Relaxed structures from a DFT study of Mn on Sr's site in SrTiO3 (Pm-3m)

They can include metastable forms and reference structures, such as a clean host or a free molecule. Learned potentials proposed many of the starting structures, and made any amorphous part.

A periodic cell (MnO78Sr25Ti26, charge +2, atomic moments summing to 2.9 μB), relaxed in r2SCAN:
130
Lattice="11.72 3.9067 0 0 11.72 -3.9067 3.9067 0 11.72" pbc="T T T"
O 1.799 11.744 -2.474
O 7.805 13.68 -2.067
Ti 1.954 9.759 -1.999
Ti 9.781 9.793 -1.966
O 3.895 9.868 -2.025
O 9.728 11.703 -2.021
Ti 9.835 13.723 -2.01
O 7.828 9.704 -1.903
Ti 5.873 9.784 -1.937
O 5.906 11.73 -1.879
O 11.714 13.589 -1.857
O 2.017 7.826 -1.766
O 2.022 10.016 -0.067
Mn 0.837 0.826 -0.01
O 2.104 2.096 -0.011
Sr 7.829 3.891 -0.013
Sr 3.989 3.977 -0.009
O 1.911 5.697 -0.012
O 9.454 5.84 -0.007
O 6 5.952 0.001
Sr 3.954 7.851 0.004
Sr 7.813 7.858 0.009
Sr 11.717 7.908 -0.007
O 5.818 9.695 0
O 9.839 9.811 -0.006
Sr 3.977 11.696 0.042
Sr 7.854 11.715 -0.026
Sr 11.703 11.732 -0.008
O 9.664 13.612 -0.004
O 11.758 5.698 1.426
O 1.991 7.83 1.764
O 5.916 11.735 1.822
O 11.73 13.656 1.844
Ti 5.941 1.969 1.92
O 5.859 3.915 1.863
Ti 9.752 5.844 1.906
Ti 1.973 5.935 1.929
O 3.924 5.851 1.856
O 9.881 7.79 1.896
O 7.837 9.724 1.908
Ti 1.955 9.818 1.949
Ti 9.769 13.678 1.918
O 9.717 3.898 2.046
Ti 5.878 5.88 1.961
O 3.921 9.793 1.997
Ti 5.878 9.796 1.996
Ti 9.794 9.766 1.95
O 11.747 9.814 2.003
O 9.754 11.723 2.002
O 3.882 1.897 2.104
Ti 2.042 2.041 2.101
O 1.911 3.88 2.09
O 7.842 5.891 2.121
O 5.858 7.831 2.083
Sr 7.889 11.71 3.848
O 1.739 1.762 3.871
O 5.991 2.072 3.905
Sr 7.843 3.917 3.897
Sr 11.686 3.855 3.886
Sr 3.952 3.968 3.931
O 5.779 5.744 3.907
O 10.037 5.919 3.861
O 2.044 5.973 3.875
Sr 3.914 7.831 3.903
Sr 7.849 7.837 3.905
O 9.726 9.721 3.898
O 5.922 10.001 3.938
Sr 3.864 11.666 3.939
Sr 11.743 11.749 3.903
O 13.606 13.571 3.874
O 9.87 13.747 3.899
Sr 11.727 7.891 3.955
O 3.915 1.949 5.665
O 7.851 5.845 5.715
O 5.914 7.829 5.677
O 13.717 7.81 5.733
O 3.905 9.699 5.748
Ti 5.869 1.961 5.791
O 9.808 3.921 5.782
Ti 5.895 5.875 5.844
Ti 9.821 5.876 5.83
O 11.731 9.755 5.784
Ti 13.687 9.816 5.842
O 9.792 11.736 5.792
Ti 9.846 13.686 5.827
O 3.932 5.898 5.926
Ti 13.71 5.884 5.949
O 9.741 7.83 5.888
Ti 5.858 9.731 5.926
Ti 9.778 9.793 5.858
O 7.798 9.863 5.91
O 13.652 11.717 5.917
O 11.714 13.674 5.937
Ti 13.739 13.727 5.89
O 7.809 1.99 5.997
O 5.857 3.911 6.008
O 13.673 3.921 5.98
O 11.759 5.908 6.041
O 5.709 11.748 6.366
O 5.639 1.752 7.833
Sr 11.721 3.907 7.801
Sr 3.899 4.007 7.765
Sr 7.882 3.971 7.755
O 9.669 5.816 7.795
O 5.979 6.018 7.807
O 13.942 5.95 7.836
Sr 3.878 7.826 7.801
Sr 7.87 7.826 7.794
Sr 11.725 7.857 7.817
O 5.842 9.439 7.809
O 13.626 9.687 7.797
O 9.838 9.834 7.805
Sr 7.919 11.719 7.806
Sr 11.757 11.724 7.798
O 9.64 13.63 7.807
O 13.702 13.686 7.8
O 7.781 1.917 9.606
Ti 5.945 2.046 9.606
O 5.802 3.886 9.595
O 13.611 3.902 9.629
O 11.739 5.91 9.584
O 3.938 5.917 9.688
Ti 9.779 5.883 9.743
O 9.713 7.825 9.695
O 9.775 3.92 9.825
Ti 5.883 5.928 9.762
Ti 13.644 5.862 9.844
O 13.793 7.786 9.819
O 7.824 5.823 9.852
O 3.942 1.786 10.279

A periodic cell (MnO78Sr25Ti26, charge +1, atomic moments summing to 3.8 μB), relaxed in r2SCAN:
130
Lattice="11.72 3.9067 0 0 11.72 -3.9067 3.9067 0 11.72" pbc="T T T"
O 2.009 7.83 -2.051
O 3.845 9.885 -2.091
O 1.669 11.717 -2.092
Ti 5.877 9.76 -1.97
Ti 9.767 9.762 -1.958
O 5.904 11.723 -1.958
O 9.646 11.709 -1.968
Ti 9.834 13.69 -1.979
O 7.778 13.756 -1.975
O 5.75 7.821 -1.948
Ti 1.961 9.708 -1.892
O 7.77 9.705 -1.887
O 11.677 13.509 -1.812
O 1.712 1.811 -0.01
O 5.849 1.973 -0.004
Sr 3.953 3.933 -0.012
Sr 7.873 3.913 -0.011
O 1.884 5.914 -0.026
O 5.832 5.855 0.001
O 9.729 5.904 -0.007
Sr 3.917 7.791 0.017
Sr 7.822 7.79 -0.01
Sr 11.702 7.797 0
O 2.029 9.809 -0.037
O 5.732 9.768 -0.006
O 9.796 9.768 -0.005
Sr 3.922 11.728 0.009
Sr 7.824 11.722 -0.036
Sr 11.676 11.691 0.028
O 9.669 13.662 -0.003
O 3.843 1.828 1.869
Ti 5.902 1.966 1.923
O 2.02 3.891 1.85
O 7.772 5.777 1.945
Ti 9.828 5.817 1.923
Ti 1.947 5.9 1.941
O 3.873 5.93 1.917
Ti 5.88 5.851 1.942
O 1.864 7.817 1.927
Ti 9.748 9.732 1.937
Ti 5.849 9.76 1.91
O 7.777 9.844 1.867
O 1.966 11.72 1.94
O 5.777 11.722 1.943
Ti 9.76 13.661 1.909
O 11.696 13.72 1.866
Ti 1.968 2.026 2.013
O 5.728 3.903 1.979
O 9.79 3.902 1.989
O 5.895 7.824 1.966
O 9.634 7.819 1.953
O 3.885 9.711 2.035
O 11.69 9.684 1.995
Ti 1.938 9.796 2.008
O 9.796 11.721 1.964
O 7.78 13.641 1.955
O 11.671 6.027 2.062
O 1.985 1.906 3.872
O 5.807 1.947 3.902
Sr 3.905 3.933 3.914
Sr 7.827 3.903 3.881
Sr 11.706 3.911 3.889
O 1.968 5.837 3.876
O 5.816 5.886 3.92
O 9.692 5.863 3.905
Sr 3.879 7.784 3.883
Sr 7.826 7.759 3.864
Sr 11.693 7.832 3.925
O 5.936 9.817 3.924
O 9.65 9.762 3.908
Sr 3.893 11.725 3.925
Sr 7.855 11.722 3.856
Sr 11.709 11.728 3.907
O 9.746 13.677 3.904
O 13.558 13.669 3.88
O 3.858 9.661 5.689
Ti 5.848 1.927 5.814
Ti 9.761 5.845 5.824
O 11.694 5.848 5.793
O 13.644 7.806 5.82
Ti 5.869 9.688 5.787
O 11.685 9.747 5.789
Ti 9.778 9.756 5.837
Ti 13.664 9.795 5.848
O 13.606 11.705 5.827
Ti 9.822 13.686 5.829
O 3.889 1.985 5.894
O 5.846 3.899 5.853
O 9.717 3.908 5.862
Ti 5.863 5.812 5.862
O 3.883 5.874 5.879
O 7.782 5.862 5.87
Ti 13.665 5.879 5.909
O 5.868 7.828 5.94
O 9.713 7.821 5.853
O 9.764 11.723 5.857
O 11.694 13.685 5.873
Ti 13.734 13.717 5.896
O 7.756 9.833 5.981
O 5.639 11.717 5.987
O 5.88 1.912 7.827
Sr 3.862 3.93 7.799
Sr 7.846 3.914 7.778
Sr 11.711 3.922 7.811
O 5.839 5.797 7.818
O 9.756 5.874 7.806
O 13.582 5.867 7.786
Sr 3.887 7.823 7.807
Sr 7.855 7.778 7.798
Sr 11.725 7.805 7.821
O 9.818 9.765 7.811
O 13.595 9.76 7.793
O 5.575 9.902 7.802
Mn 5.072 11.722 7.8
Sr 8.063 11.734 7.795
Sr 11.755 11.731 7.798
O 13.662 13.624 7.8
O 3.854 2.036 9.628
Ti 5.87 2.015 9.689
O 13.618 3.907 9.702
O 13.648 7.822 9.749
O 15.601 9.814 9.715
O 7.751 1.904 9.823
O 5.83 3.89 9.841
O 9.727 3.905 9.751
O 7.778 5.821 9.77
Ti 13.73 5.843 9.805
Ti 5.872 5.861 9.757
Ti 9.791 5.859 9.754
O 11.681 5.885 9.775

A periodic cell (MnO36Sr11Ti12, atomic moments summing to 4.7 μB), relaxed in r2SCAN with forces of up to 0.14 eV/Å left:
60
Lattice="3.9067 7.8133 3.9067 3.9067 3.9067 -7.8133 -3.9067 7.8133 -3.9067" pbc="T T T"
O 0.02 9.862 -9.666
Mn 3.641 4.495 -7.968
Sr 0.005 11.734 -7.859
Sr -0.004 7.836 -7.822
O 2.062 9.718 -7.823
O 1.819 13.719 -7.842
O 3.93 5.592 -6.148
O 0.038 9.612 -5.952
O 3.931 13.505 -5.972
Ti 1.926 5.902 -5.857
O 5.693 7.807 -5.928
Ti -1.934 9.781 -5.868
Ti 1.964 9.802 -5.904
O 1.814 11.72 -5.92
Ti 1.918 13.704 -5.873
Ti 5.81 13.737 -5.908
O 5.746 15.609 -5.923
O 0.039 6.01 -5.781
O 2.177 7.81 -5.82
Ti 5.881 9.809 -5.83
O 3.947 9.971 -5.806
O 2.122 15.603 -5.802
Sr 0.011 3.921 -3.913
O 2.121 5.814 -3.934
Sr -0.012 7.835 -3.922
Sr 3.916 7.853 -3.893
O 5.902 9.632 -3.894
O -1.766 9.744 -3.921
O 1.907 9.824 -3.91
Sr 0.02 11.726 -3.93
Sr 3.903 11.749 -3.912
O 2.061 13.622 -3.903
O 5.769 13.721 -3.914
O 0.04 5.723 -2.034
Ti -1.993 5.942 -2.014
Ti 1.942 5.88 -1.953
O 1.827 7.814 -2.034
O 3.923 9.619 -2.002
Ti -1.954 9.792 -1.997
Ti 1.968 9.787 -1.989
Ti 5.87 9.814 -1.991
O 5.722 11.704 -2.007
O 0.026 13.46 -2.042
O 1.834 15.618 -1.989
O 2.121 3.92 -1.91
O 3.927 6.013 -1.855
O -1.747 7.803 -1.905
O 0.018 9.914 -1.851
O 2.133 11.705 -1.89
Ti 1.906 13.707 -1.946
O 0.04 2.074 -1.775
Sr 0.005 3.982 -0.018
O 1.91 5.972 0.016
Sr -0.005 7.825 -0.04
Sr 3.924 7.835 0.014
O 2.072 9.665 0.025
O 5.786 9.816 0.013
Sr -0.022 11.771 -0.025
O 1.941 13.672 -0.001
O 2.263 7.804 2.174

A periodic cell (MnO36Sr11Ti12, charge +1, atomic moments summing to 3.8 μB), relaxed in r2SCAN:
60
Lattice="3.9067 7.8133 3.9067 3.9067 3.9067 -7.8133 -3.9067 7.8133 -3.9067" pbc="T T T"
O 2.013 7.77 -9.616
O -0.041 9.657 -9.614
O 2.038 9.968 -7.878
Sr -0.01 11.706 -7.872
O 1.756 13.474 -7.886
Sr 3.94 11.706 -7.776
Sr 3.884 15.616 -7.774
O 3.879 5.665 -6.344
O 2.009 7.784 -6.022
O -0.024 9.682 -6.024
O 3.874 13.667 -6.029
O 1.902 15.581 -6.009
Ti 1.931 5.834 -5.904
Ti -1.877 9.829 -5.914
Ti 2.003 9.771 -5.851
O 3.885 9.769 -5.8
O -0.025 13.631 -5.764
Ti 5.842 13.634 -5.773
Ti 1.949 13.685 -5.812
O 1.85 3.862 -5.694
O -0.05 5.921 -5.715
O 5.758 7.775 -5.733
O 1.923 11.709 -5.735
O -2.151 7.791 -5.397
O 2.135 5.957 -3.975
Sr -0.006 3.926 -3.921
Sr 0.068 7.825 -3.905
Sr 3.903 7.844 -3.876
Mn -3.242 8.476 -3.908
O 1.844 9.65 -3.929
O 5.89 9.818 -3.905
O -1.724 9.97 -3.916
Sr 0.053 11.741 -3.905
Sr 3.884 11.673 -3.89
O 5.51 13.557 -3.911
O 2.029 13.834 -3.882
Sr 3.933 15.605 -3.925
O -2.139 7.789 -2.438
O 1.868 3.877 -2.125
O -0.027 5.919 -2.098
O 3.882 9.725 -2.059
O 1.953 11.687 -2.093
O -0.034 13.558 -2.081
Ti -1.954 5.832 -1.981
Ti 5.902 9.789 -2.001
Ti 1.973 5.885 -1.944
O 1.948 7.796 -1.869
Ti -1.875 9.837 -1.908
Ti 2.017 9.767 -1.902
Ti 1.929 13.643 -1.855
O -0.016 9.714 -1.782
O -0.016 1.783 -1.473
Sr 0.031 3.967 0.011
O 1.858 5.739 -0.029
Sr 3.89 7.775 0.036
O 2.136 9.848 0.039
O 1.854 13.338 0.002
O 5.667 9.552 0.057
O 1.894 7.782 1.804
Ti 2.009 5.91 1.998

A periodic cell (MnO36Sr11Ti12, charge +2, net moment 3 μB), relaxed in HSE06 with forces of up to 0.12 eV/Å left:
60
Lattice="3.9067 7.8133 3.9067 3.9067 3.9067 -7.8133 -3.9067 7.8133 -3.9067" pbc="T T T"
O 2 7.798 -9.659
Ti 2.035 13.775 -9.646
O 1.994 9.979 -7.933
Sr -0.014 11.743 -7.905
O 1.75 13.503 -7.89
Sr 3.908 7.914 -7.81
Sr 3.93 11.725 -7.772
Sr 3.894 15.632 -7.766
O 3.896 5.681 -6.399
O 1.987 7.781 -6.03
O -0.063 9.712 -6.019
Ti -1.884 9.859 -6.031
O 3.88 13.68 -6.029
O 1.892 15.578 -6.017
Ti 1.893 5.902 -5.907
O 3.856 9.781 -5.851
O 5.77 7.778 -5.793
Ti 2.006 9.839 -5.825
O 1.91 11.716 -5.764
Ti 5.789 13.645 -5.754
Ti 1.922 13.748 -5.777
O 3.838 17.488 -5.769
O -0.057 5.927 -5.748
O -2.161 7.838 -5.381
O 2.119 5.946 -4.011
O 1.84 9.677 -3.965
Sr -0.004 3.955 -3.944
Sr 0.079 7.837 -3.914
Sr 3.89 7.887 -3.887
Mn -3.112 8.641 -3.924
O 5.841 9.8 -3.941
O -1.85 9.882 -3.934
Sr 3.863 11.714 -3.89
Sr 0.049 11.765 -3.904
O 5.513 13.591 -3.941
O 2.003 13.846 -3.908
Sr 3.929 15.64 -3.943
O -2.151 7.838 -2.493
O 1.867 3.878 -2.114
O -0.045 5.934 -2.111
O 3.849 9.745 -2.073
Ti 5.92 9.853 -2.069
O 1.928 11.713 -2.097
O -0.051 13.594 -2.087
Ti -1.938 5.832 -1.974
O 3.867 5.83 -1.875
Ti 1.977 5.921 -1.941
O 1.939 7.803 -1.914
Ti 2.034 9.792 -1.888
O -0.049 9.733 -1.835
O 5.748 11.676 -1.845
Ti 1.909 13.645 -1.826
O 0.002 1.795 -1.458
O 1.855 5.778 -0.057
Sr 3.871 7.802 0.021
O 5.659 9.58 0.02
O 2.113 9.849 0.007
O 1.853 13.368 -0.034
O 1.885 7.795 1.805
Ti 2.012 5.943 1.974

A periodic cell (MnO36Sr11Ti12, charge +1, net moment 4 μB), relaxed in HSE06 with forces of up to 0.12 eV/Å left:
60
Lattice="3.9067 7.8133 3.9067 3.9067 3.9067 -7.8133 -3.9067 7.8133 -3.9067" pbc="T T T"
Ti 1.817 9.794 -9.746
O 0.019 9.879 -9.406
Sr 3.848 7.839 -7.804
O 2.119 9.78 -7.772
Sr 3.844 11.716 -7.845
Sr -0.038 11.753 -7.786
O 1.925 13.684 -7.772
O 1.828 5.977 -7.745
Ti 2 5.812 -5.924
O 3.905 5.837 -5.853
O 0 9.631 -5.916
Ti 1.88 9.731 -5.866
Ti -2.098 9.799 -5.856
O 4.012 13.483 -5.927
Ti 1.91 13.642 -5.93
O 2.125 15.673 -5.901
O 5.729 15.681 -5.909
O 2.09 7.879 -5.802
O 5.753 7.856 -5.762
O 1.858 11.745 -5.82
O 0.051 13.789 -5.759
O 1.818 3.973 -5.747
O -0.069 6.063 -5.67
O 4.005 9.951 -5.664
Sr -0.024 11.697 -3.973
O 2.046 5.911 -3.858
Sr -0.064 7.835 -3.91
Sr 3.858 7.777 -3.922
O 1.879 9.817 -3.87
O -1.84 9.871 -3.854
O 6.358 9.971 -3.864
Sr 3.971 11.715 -3.92
O 2.121 13.754 -3.873
Sr 3.919 15.634 -3.936
O 0.018 13.473 -2.175
O -0.024 5.806 -2.119
O 4.016 9.686 -2.128
Ti 2.011 13.588 -2.053
Ti 1.865 5.852 -2.038
Ti -2.025 9.703 -2.03
Ti 1.905 9.725 -1.999
O 0.015 2.301 -1.853
O 2.086 3.953 -1.94
O 1.904 7.845 -1.938
O -1.826 7.861 -1.886
Ti 5.881 9.755 -1.95
O 0.05 9.87 -1.862
O 2.125 11.751 -1.874
O 1.494 15.658 -1.752
Mn 0.009 14.954 -0.677
Sr 3.894 7.787 -0.072
O 1.8 5.92 0.028
O 2.105 9.717 0.041
Sr -0.021 11.662 -0.045
Sr 3.912 11.7 -0.016
O 1.476 13.855 0.028
O 5.73 9.725 0.066
Ti 1.907 5.772 1.857
Ti 1.963 9.782 1.916
O 2.453 7.851 2.147

A periodic cell (MnO36Sr11Ti12, net moment 5 μB), relaxed in HSE06 with forces of up to 0.12 eV/Å left:
60
Lattice="3.9067 7.8133 3.9067 3.9067 3.9067 -7.8133 -3.9067 7.8133 -3.9067" pbc="T T T"
Ti 1.868 9.768 -9.799
O 0.014 9.874 -9.531
O 1.83 5.937 -7.761
Sr 3.857 7.818 -7.831
O 2.081 9.798 -7.762
Sr -0.03 11.732 -7.813
Sr 3.869 11.716 -7.841
O 1.896 13.683 -7.772
Ti 1.986 5.834 -5.92
O 3.911 5.833 -5.877
O 0.008 9.667 -5.915
Ti -2.044 9.755 -5.872
Ti 1.898 9.756 -5.884
O 3.958 13.553 -5.931
Ti 1.925 13.675 -5.919
O 2.084 15.651 -5.866
O 1.829 3.953 -5.759
O 2.067 7.853 -5.821
O 5.778 7.859 -5.783
O 1.869 11.74 -5.812
O 5.76 15.678 -5.845
O -0.027 6.015 -5.71
O 3.961 9.908 -5.709
O 2.051 5.91 -3.863
Sr -0.042 7.82 -3.923
Sr 3.873 7.801 -3.924
O 1.879 9.79 -3.868
O -1.833 9.862 -3.858
O 6.127 9.886 -3.858
Sr -0.009 11.716 -3.943
Sr 3.937 11.712 -3.933
O 2.085 13.733 -3.866
Sr 3.906 15.644 -3.942
O 0.003 5.805 -2.059
O 3.963 9.694 -2.063
O 0.018 13.569 -2.068
Ti 1.904 5.84 -2.016
Ti -2.006 9.706 -2.025
Ti 1.916 9.734 -1.987
Ti 5.868 9.789 -1.988
Ti 2.006 13.619 -2.026
O 0.011 2.184 -1.856
O 2.071 3.951 -1.936
O 1.894 7.846 -1.915
O -1.826 7.86 -1.894
O 0.036 9.878 -1.85
O 2.088 11.756 -1.911
O 3.939 5.97 -1.844
O 1.721 15.668 -1.831
Mn -0.001 15.116 -0.535
Sr 3.9 7.808 -0.058
O 1.846 5.891 0.036
O 2.073 9.778 0.033
Sr -0.019 11.68 -0.028
Sr 3.901 11.705 -0.007
O 1.715 13.759 0.043
O 5.76 9.755 0.058
Ti 1.903 5.796 1.886
Ti 1.957 9.741 1.931
O 2.219 7.86 2.045

A periodic cell (MnO36Sr11Ti12, charge +3), relaxed in HSE06 with forces of up to 0.15 eV/Å left:
60
Lattice="3.9067 7.8133 3.9067 3.9067 3.9067 -7.8133 -3.9067 7.8133 -3.9067" pbc="T T T"
O 0.021 9.776 -9.653
O 1.754 13.737 -7.907
O 2.058 9.68 -7.807
Sr -0.012 11.66 -7.763
Sr 3.897 11.693 -7.818
O 4.017 5.405 -6.673
O 5.67 7.745 -6.021
O 0.048 9.668 -5.997
Ti 1.93 9.791 -5.95
O 3.978 13.543 -5.991
O 1.904 11.701 -5.947
O 2.168 7.754 -5.793
Ti 5.809 9.567 -5.758
O 3.988 9.947 -5.806
O 0.037 13.697 -5.776
Ti 1.884 13.662 -5.807
O 2.028 15.602 -5.764
O 0.005 5.924 -5.707
Ti 1.767 5.928 -5.739
Ti -1.945 9.778 -5.708
O 6.301 11.635 -5.1
O 2.149 5.673 -3.991
Sr -0.002 3.957 -3.9
O -2.002 5.922 -3.908
Sr 0.018 7.839 -3.874
O 5.876 9.418 -3.921
O -1.598 9.721 -3.941
O 1.877 9.824 -3.887
Sr 0.032 11.727 -3.93
Sr 3.79 11.715 -3.913
Mn 6.935 12.582 -3.912
O 2.054 13.575 -3.922
O 5.704 13.839 -3.923
Sr 3.817 15.681 -3.907
Sr 3.876 7.808 -3.827
O 5.912 11.793 -2.43
Ti -2.029 5.986 -2.056
O 1.935 7.778 -2.072
O 3.935 9.755 -2.055
O 0.001 13.494 -2.069
O 1.922 15.611 -2.119
O 0.045 5.806 -2.048
Ti 5.895 9.739 -1.953
Ti 2.048 9.826 -2.025
O 1.977 3.857 -1.87
Ti 1.904 5.91 -1.854
Ti -1.784 9.72 -1.916
Ti 1.804 13.769 -1.911
O -1.8 7.807 -1.847
O 0.012 9.83 -1.771
O 2.031 11.675 -1.837
O -0.049 1.903 -1.517
Sr -0.021 4.023 -0.056
O 5.739 9.914 -0.083
O 1.914 6.014 0.015
Sr 3.962 7.802 -0.009
Sr 0.001 11.766 -0.003
O 2.167 9.553 0.067
Ti 1.891 9.957 1.809
O 1.939 11.728 1.782

A periodic cell (MnO36Sr11Ti12, charge +3, net moment 2 μB), relaxed in HSE06 with forces of up to 0.13 eV/Å left:
60
Lattice="3.9067 7.8133 3.9067 3.9067 3.9067 -7.8133 -3.9067 7.8133 -3.9067" pbc="T T T"
Ti 1.891 9.855 -9.826
O 0.035 9.671 -9.639
O 2.044 11.688 -9.65
O 1.73 13.739 -7.894
O 2.052 9.668 -7.8
Sr 0.011 11.679 -7.791
O 3.829 5.523 -6.381
O 3.91 13.654 -6.063
O 0.031 9.717 -5.975
O 1.947 11.708 -5.956
Ti 1.962 9.804 -5.921
O 0.061 5.785 -5.791
O 2.082 7.777 -5.779
O 3.942 9.865 -5.79
O 0.009 13.643 -5.766
Ti 1.856 13.631 -5.813
O 1.935 15.62 -5.754
Ti 1.862 5.957 -5.734
Ti 5.83 9.677 -5.734
Ti -1.874 9.786 -5.717
O 6.019 11.762 -5.425
Mn 7.008 12.523 -4.064
O 2.113 5.679 -3.97
O 2.051 13.572 -3.951
O 5.758 13.772 -3.962
Sr -0.015 3.954 -3.88
O -1.959 5.89 -3.914
Sr -0.002 7.829 -3.857
O 5.909 9.512 -3.917
O -1.677 9.699 -3.905
O 1.87 9.838 -3.901
Sr 0.002 11.738 -3.878
Sr 3.814 11.738 -3.929
Sr 3.865 15.645 -3.889
Sr 3.908 7.836 -3.841
O 6.186 11.796 -2.458
O 1.988 7.791 -2.082
O 3.962 9.878 -2.086
O 0.016 13.581 -2.052
O 2.016 15.589 -2.103
O 0.048 5.846 -2.029
Ti 2.039 9.836 -2.024
O 1.93 3.847 -1.851
Ti 1.917 5.924 -1.85
Ti 5.896 9.646 -1.903
Ti -1.817 9.733 -1.908
O 1.958 11.677 -1.866
Ti 1.856 13.756 -1.892
O 0.003 9.778 -1.78
O -0.018 1.783 -1.505
O 5.747 9.909 -0.057
Sr 0.004 4.018 -0.049
O 1.899 6.013 0.019
Sr -0.02 7.78 -0.021
O 2.163 9.591 0.012
Sr -0.001 11.78 -0.024
Sr 3.925 7.777 0.082
O 1.835 3.866 1.825
Ti 1.82 9.882 1.766
O 2.019 11.683 1.819

A periodic cell (MnO36Sr11Ti12, charge +3, net moment 4 μB), relaxed in HSE06 with forces of up to 0.17 eV/Å left:
60
Lattice="3.9067 7.8133 3.9067 3.9067 3.9067 -7.8133 -3.9067 7.8133 -3.9067" pbc="T T T"
Ti 1.883 9.86 -9.782
O 2.024 11.699 -9.659
O 0.035 9.684 -9.629
Sr -0.006 11.684 -7.858
O 1.747 13.739 -7.86
Sr 0.014 7.863 -7.817
O 2.063 9.716 -7.792
O 3.904 5.675 -6.408
O 0.018 9.746 -6.006
O 3.937 13.628 -6.043
Ti 1.849 13.692 -6.019
Ti 1.965 9.82 -5.894
O 1.942 11.738 -5.859
O 2.034 7.789 -5.78
Ti -1.896 9.788 -5.809
O 3.944 9.851 -5.772
O 0.014 13.652 -5.758
O 0.071 5.802 -5.738
Ti 1.879 5.935 -5.732
Ti 5.86 9.709 -5.731
O 1.97 15.582 -5.713
O 6.045 11.725 -5.368
O 2.143 5.691 -3.96
Sr -0.031 3.959 -3.882
O -1.974 5.886 -3.894
Sr 0.025 7.805 -3.876
Sr 3.868 7.857 -3.884
O 5.905 9.432 -3.906
O -1.614 9.664 -3.931
O 1.859 9.811 -3.899
Sr -0.016 11.734 -3.907
Sr 3.875 11.725 -3.9
Mn 7.023 12.517 -3.926
O 2.07 13.615 -3.903
O 5.751 13.753 -3.924
O 6.058 11.714 -2.451
O 2.02 15.549 -2.19
O 1.979 7.802 -2.064
Ti -1.901 9.752 -2.083
O 3.95 9.811 -2.073
O 0.051 5.861 -2.041
Ti 5.857 9.735 -1.956
Ti 1.97 9.803 -2.025
O 0.012 13.573 -2.034
Ti 1.917 5.91 -1.852
O 1.974 11.708 -1.924
O 1.918 3.842 -1.843
O 0.008 9.775 -1.795
Ti 1.849 13.725 -1.822
O 0.011 1.748 -1.457
Sr -0.028 7.797 -0.052
Sr -0.008 3.989 -0.013
O 1.899 6.012 0.021
Sr 3.922 7.79 0.039
O 2.164 9.621 0.033
O 5.722 9.927 -0.037
Sr -0.01 11.737 -0.034
O 1.882 3.858 1.814
Ti 1.851 9.847 1.808
O 2.026 11.668 1.874

A periodic cell (MnO36Sr11Ti12, charge +2, net moment 3 μB), relaxed in DD-RSH-CAM with forces of up to 0.16 eV/Å left:
60
Lattice="3.9067 7.8133 3.9067 3.9067 3.9067 -7.8133 -3.9067 7.8133 -3.9067" pbc="T T T"
O 1.994 7.798 -9.663
Ti 2.037 13.775 -9.649
O 1.992 9.964 -7.919
Sr -0.01 11.743 -7.908
O 1.766 13.521 -7.891
Sr 3.901 7.916 -7.816
Sr 3.933 11.713 -7.78
Sr 3.906 15.64 -7.76
O 3.911 5.692 -6.385
O 1.982 7.792 -6.014
O -0.063 9.721 -6.005
Ti -1.887 9.861 -6.027
O 3.879 13.679 -6.009
O 1.895 15.585 -6.002
Ti 1.883 5.88 -5.927
O 3.858 9.782 -5.854
O -0.054 5.923 -5.759
O 5.784 7.777 -5.794
Ti 1.994 9.825 -5.845
O 1.919 11.723 -5.766
Ti 5.792 13.641 -5.774
Ti 1.918 13.735 -5.791
O 3.843 17.497 -5.776
O -2.148 7.843 -5.387
O 2.102 5.937 -4.003
O 1.849 9.694 -3.957
Sr 3.93 15.641 -3.956
Sr 0.084 7.827 -3.918
Sr 3.874 7.883 -3.89
Mn -3.133 8.614 -3.92
O 5.832 9.786 -3.936
O -1.845 9.883 -3.931
Sr 3.863 11.709 -3.898
Sr 0.056 11.781 -3.914
O 5.526 13.602 -3.936
O 1.989 13.831 -3.9
O -2.141 7.848 -2.477
O 1.877 3.878 -2.102
O -0.04 5.929 -2.094
O 3.853 9.75 -2.064
Ti 5.906 9.836 -2.066
O 1.93 11.715 -2.082
O -0.047 13.597 -2.073
Ti -1.955 5.824 -1.992
Ti 1.966 5.914 -1.957
O 3.872 5.842 -1.881
O 1.944 7.806 -1.921
Ti 2.021 9.786 -1.904
O 5.751 11.684 -1.854
O -0.045 9.744 -1.838
Ti 1.898 13.643 -1.837
O 0.009 1.8 -1.462
O 1.868 5.788 -0.052
Sr 3.865 7.805 0.009
O 5.669 9.594 0.027
O 2.101 9.833 0.012
Sr 3.891 11.767 -0.044
O 1.866 13.383 -0.023
O 1.88 7.796 1.823
Ti 2 5.936 1.971

A periodic cell (MnO36Sr11Ti12, charge +1, net moment 4 μB), relaxed in DD-RSH-CAM with forces of up to 0.16 eV/Å left:
60
Lattice="3.9067 7.8133 3.9067 3.9067 3.9067 -7.8133 -3.9067 7.8133 -3.9067" pbc="T T T"
Ti 1.878 13.613 -9.835
Ti 1.813 9.798 -9.743
O 0.02 9.868 -9.41
Sr 3.836 11.716 -7.851
Sr 3.832 7.836 -7.816
O 2.103 9.78 -7.768
Sr -0.05 11.747 -7.788
O 1.939 13.683 -7.77
O 1.842 5.972 -7.74
Ti 2.002 5.813 -5.921
O 0.004 9.642 -5.902
Ti 1.873 9.731 -5.86
O 4.022 13.494 -5.917
Ti 1.911 13.639 -5.925
O 2.116 15.678 -5.894
O 5.739 15.689 -5.908
O 1.832 3.978 -5.751
O 3.907 5.854 -5.837
O 2.076 7.881 -5.803
O 5.767 7.853 -5.773
Ti -2.103 9.801 -5.848
O 1.873 11.748 -5.828
O 0.059 13.777 -5.775
O -0.07 6.051 -5.68
O 4.011 9.937 -5.679
Sr -0.024 11.693 -3.974
O 2.036 5.912 -3.86
Sr -0.071 7.828 -3.913
Sr 3.855 7.779 -3.922
O 1.892 9.814 -3.87
O -1.853 9.87 -3.851
O 6.356 9.971 -3.859
Sr 3.974 11.709 -3.926
O 2.112 13.75 -3.876
Sr 3.924 15.621 -3.937
O 0.02 13.484 -2.165
O -0.018 5.822 -2.107
O 4.021 9.701 -2.115
Ti 2.01 13.583 -2.058
Ti 1.857 5.856 -2.038
Ti 1.904 9.725 -1.999
O 0.017 2.294 -1.865
O 2.073 3.957 -1.94
O 1.921 7.847 -1.94
O -1.843 7.862 -1.882
Ti 5.883 9.753 -1.943
O 0.052 9.855 -1.873
O 2.114 11.748 -1.875
O 1.493 15.662 -1.757
Mn 0.008 14.957 -0.674
Sr 3.893 7.787 -0.08
O 1.814 5.916 0.025
O 2.096 9.724 0.044
Sr -0.025 11.656 -0.043
Sr 3.917 11.699 -0.023
O 1.475 13.855 0.031
O 5.741 9.726 0.073
Ti 1.912 5.771 1.855
Ti 1.965 9.788 1.919
O 2.448 7.855 2.145
